| crystal | symmetry | system | functional | volume per atom [Å3/atom] | lab value |
|---|---|---|---|---|---|
| CaTi(SO4)3 | R3c, No. 161 | - | r²SCAN | 15 | - |
| Co2Si3 | P-3m1, No. 164 | - | r²SCAN | 12 | - |
| ThCo2Ge2 | I4/mmm, No. 139 | - | r²SCAN | 17 | - |
| SO2F2 | P41212 | - | r2SCAN+rVV10 | 14 | - |
| Ti4FeNi | F-43m, No. 216 | - | r²SCAN | 15 | - |
| Sc15In16GaO48 | R3, No. 146 | - | r2SCANh | 12 | - |
| HfZr5N3 | Cmmm, No. 65 | - | r²SCAN | 16 | - |
| Dy2Ho2Ir3 | I2_13, No. 199 | no spin | r²SCAN | 22 | - |
| TbPdSn | P-62m, No. 189 | - | r²SCAN | 22 | - |
| CsCl-type RhIn | - | - | r²SCAN | 16 | volume = 16.32 Å³/atom (diffraction) |
| Fe47ZnGe16 | I4/mmm | - | r²SCAN | 12 | - |
| Bi2Nb3S6 | P6_3/mcm, No. 193 | - | r2SCAN+rVV10 | 23 | - |
| MnCo3Ge2 | P-3m1, No. 164 | - | r²SCAN | 12 | - |
| HgPb3 | P4/mmm, No. 123 | - | r²SCAN | 29 | - |
| zinc-blende CdTe | F-43m | - | r²SCAN | 35 | volume = 34.01 Å³/atom (diffraction) |
| CrAl3 | I4/mmm, No. 139 | no spin | r²SCAN | 14 | - |
| Dy3U2Ru4 | C2/m, No. 12 | - | r²SCAN | 22 | - |
| TlAs | P-1, No. 2 | - | r2SCAN+rVV10 | 27 | - |
| Cu8PdAl15O32 | C2/m | - | r2SCAN+U | 9 | - |
| U2Tc | Cmmm, No. 65 | - | r2SCAN+rVV10 | 18 | - |
| MgO (magnesium oxide) | Pm-3m, No. 221 | - | r2SCAN+rVV10 | 9 | MgO (Fm-3m): volume = 9.34 Å³/atom (300 K, diffraction) |
| Au2RhIn | P4mm, No. 99 | - | r²SCAN | 17 | - |